Calculated properties

## In2GeSiO7 (Cm), -2.25% biaxial strain in the (001) plane
PET-MAD-S 1.6+D3(BJ) (machine-learned potential) results
volume: 12.1 Å³/atom

## rhombohedral yttrium gallium aluminum oxide YGaAl2O6 (R32), R3 site ordering, fraction of unlike pairs = 25%
r²SCAN results
theoretical band gap: 3.35 eV

## tetragonal intermetallic WCo2Al (P4/mmm)
PBE results
remark: without LO-TO splitting
highest zone-center phonon frequency: 345 cm-1

## HfTiO4 (I-4m2), -2.4% biaxial strain in the (001) plane
PBEsol results
strain normal to the (001) plane: 3.494 %

## tetragonal lead titanium oxide PbTiO3 (P4mm)
r²SCAN results
volume: 12.9 Å³/atom
measured: volume = 12.66 Å³/atom (90 K, diffraction)

## rhombohedral NaLiTaNbO6 (R3), +1.5% isotropic strain within the (0001) plane
PBEsol results
mean electron effective mass: 0.96 m_e

## tetragonal intermetallic Fe6PtCo (P4/mmm), +1.5% isotropic strain within the (110) plane
PBE results
density of states within about 0.2 eV of the Fermi level: 0.557 states/eV per atom
spin polarisation near the Fermi level: -41.94 %
largest spin moment on one atom: 2.833 μB

## akimotoite (MgSiO3) (R-3)
MS2 results
volume: 8.8 Å³/atom
measured: volume = 8.75 Å³/atom (diffraction)

## SnO2 (P42/nmc)
PBE results
theoretical smallest direct gap: 0.761 eV
measured: SnO2 (P42/mnm): band gap = 3.59 eV

## tetragonal lithium lead niobium oxide Li2PbNb2O7 (I4/mmm)
SevenNet-l3i5 (machine-learned potential) results
remark: without LO-TO splitting
highest zone-center phonon frequency: 766 cm-1

## orthorhombic gallium chloride GaCl2 (Pnna)
HSE06@PBE results
theoretical smallest direct gap: 4.585 eV

## tetragonal yttrium scandium aluminum nitride YSc2AlN4 (I4/mmm)
SevenNet-l3i5 (machine-learned potential) results
formation energy: -1.57 eV/atom

## trigonal Mg6S5Te (P3m1)
PET-OMat-S (machine-learned potential) results
elastic constant C44: 16.04 GPa

## rhombohedral ScLaLuAlO6 (R3), in the ScLaBiAlO6 lattice
PBE results
mean electron effective mass: 1.36 m_e

## B1 TlCl, in the KCl lattice
PBEsol results
mean distance to the nearest neighbour: 3.115 Å
mean distance from the Tl site to its 6 nearest neighbours: 3.115 Å

## orthorhombic BiSeCl (Pnma)
r²SCAN results
hole mass (harmonic mean over directions): 0.899 m_e

## t-ZrO2, +2.4% strain applied along the [001] axis
PBE+SOC results
theoretical smallest direct gap: 4.196 eV
measured: ZrO2 (tetragonal, P42/nmc): smallest direct gap = 5.87 eV (film, nanostructure, 5 nm layers in Al2O3 nanolaminate, Al2O3 absorption subtracted, optical transmission and reflection)

## BaMgPCl (P4/nmm), on the lattice of BaMgAsCl
LDA results
density of states within about 0.2 eV of the Fermi level: 0.126 states/eV per atom

## orthorhombic SnSiO4 (Cmmm), -3% biaxial strain in (001), no Poisson relaxation
SCAN results
theoretical band gap: 3.82 eV

## rhombohedral cesium potassium chloride CsKCl2 (R-3m)
MS2 results
theoretical smallest direct gap: 5.578 eV

## tetragonal lanthanum ruthenium aluminum oxide La2RuAlO6 (P4/mmm)
HSE06 results
theoretical band gap: 0.00 eV

## tetragonal tantalum niobium oxide TaNbO5 (I4mm), at a pressure of 6 GPa
PBE results
change in volume: -4.074 %

## tetragonal strontium hafnium manganese oxide Sr2HfMnO6 (P4/mmm)
PBEsol results
remark: not the ground state
net magnetic moment: 0.31 μB/atom

## orthorhombic Si3C (Pmn21)
GFN1-xTB (tight binding) results
density of states within about 0.2 eV of the Fermi level: 0.051 states/eV per atom